Calculated properties

Compound  Symmetry  Case  measured  Theory  Calculated bandgap energy [eV]
Sn2Si3C2Ge3  #119  (100)-oriented surface, 5.6 Å thick layer  -  DFT (PBEsol)  0.0
SrCaGa2  #38  (010)-oriented surface, 8.5 Å thick layer  -  HSE12  0.0
HfZr2N  #36  (100)-oriented surface, 4.8 Å thick layer  -  rev-vdW-DF2  0.0
PdAuSb2  -  thin film exposing the (10-10) face, about 15 Å thick, with bismuth in place of the outermost antimony  -  DFT (r2SCAN)  0.0
TiAgIn  C2/m  (100) surface, 21.4 Å film  -  PBEsol+DMFT  0.0
Pt3Sn2  #62  (110)-oriented surface, 8.9 Å thick layer  -  DFT (PBEsol)  0.0
Ti3CN2  #129  (100)-oriented surface, 4.5 Å thick layer  -  hybrid DFT (HSE06)  0.0
Ca4Ir  #141  (001)-oriented surface, 6.1 Å thick layer  -  DFT (r2SCAN)  0.0
Zr3C2N  #164  (10-10)-oriented surface, 8.5 Å thick layer  -  r²SCAN+SOC  0.0
tetragonal barium peroxide  #139  -  -  hybrid DFT (HSE06)  3.7
Hf5Zr2N2  C2/m  (010) surface, 8.8 Å film  -  hybrid DFT (HSE06)  0.0
InAs (indium arsenide)  #136  (001)-oriented surface, 6.5 Å thick layer  bulk InAs (zinc blende, F-43m): band gap 0.42 eV  HSEsol  0.7
Li4SSe  P4/mmm  (101) surface, 16.7 Å film  -  DFT (r2SCAN)  3.7
SiSTe  #14  two-dimensional crystal, 2-layer stack  -  DFT (LDA)  2.0
Hf3ZnO  #63  (110)-oriented surface, 6.4 Å thick layer  -  r²SCAN+D3(BJ)-ATM  0.0
In4SnTe5  #139  (100)-oriented surface, 8.8 Å thick layer  -  optB88-vdW  0.0